{"formula": "SrCaTa2O6", "sg": "I-42m, No. 121", "case": "+1.5% (110) biaxial strain", "xc": "DFT-PBEsol", "mean atomic volume [A^3/atom]": 12.9}
{"formula": "ordered HfS1.6Se0.4", "sg": "P-3m1, No. 164", "xc": "PBE+D3(BJ)", "calculated bandgap energy [eV]": 0.42, "experiment": "HfS1.6Se0.4 (alloy, P-3m1): band gap 1.73 eV (300 K, optical absorption edge)"}